First-principles data

| compound | space group | system | expt. | method | remark | highest-frequency Γ mode without LO–TO splitting [cm^-1] |
|---|---|---|---|---|---|---|
| tetragonal ordered Cd₀.₅Hg₀.₅S | P4̄m2, no. 115 | pressurized to 2 GPa | - | DFT-r2SCAN | without LO-TO splitting | 293 |
| SrNiZnGe2 | I4mm | - | - | DFT-PBEsol | without LO-TO splitting | 249 |
| Ca6ZrSe8 | Fm-3m | - | - | DFT-HSE06 | without LO-TO splitting | 262 |
| TaIr2 | Cmcm | - | - | DFT-PBEsol | without LO-TO splitting | 189 |
| NBrCl | P-1 | - | - | r2SCAN+D3(BJ) | without LO-TO splitting | 2404 |
| Ca2AlC4 | I4/mmm | - | - | SevenNet-0 (machine-learned potential) | without LO-TO splitting | 624 |
| Co2GaGe | Fm-3m | +3% biaxial strain in the (001) plane | - | DFT-PBEsol | without LO-TO splitting | 219 |
| 3R-WS₂ | - | - | WS2 (P63/mmc): highest zone-centre phonon 438.3 cm⁻¹ (powder, 300 K, infrared reflectance) | r2SCAN+rVV10 | without LO-TO splitting | 438 |